LuFeO3 (Pnma): calculated and measured properties

Volume: experiment: 10.94 Å³/atom (diffraction) | calculated: r²SCAN+rVV10 11.89 Å³/atom
Density: experiment: 8.46 g/cm³ (single crystal, X-ray density, X-ray diffraction) | calculated: r²SCAN+rVV10 7.79 g/cm³
Band gap: experiment: 2.06 eV (optical gap, taking the gap as direct, at an unstated temperature, from a Tauc plot of absorbance, on a powder) | calculated: r²SCAN+rVV10 1.20 eV
Net moment: experiment: 0.0108 μB (saturation moment per atom, orthoferrite, in a saturating field, weak ferromagnetic moment of canted antiferromagnet) | calculated: r²SCAN+rVV10 0 μB/atom